Lu2AgTl in Fm-3m, under 6 GPa / DFT (PBEsol) / lowest optical phonon at the zone centre (negative if imaginary): 78.30 cm⁻¹
lutetium orthotantalate (LuTaO4) in C2 / DFT (PBE) / volume: 12.9 Å³/atom [measured: LuTaO4 (P2/c): volume = 11.92 Å³/atom (diffraction)]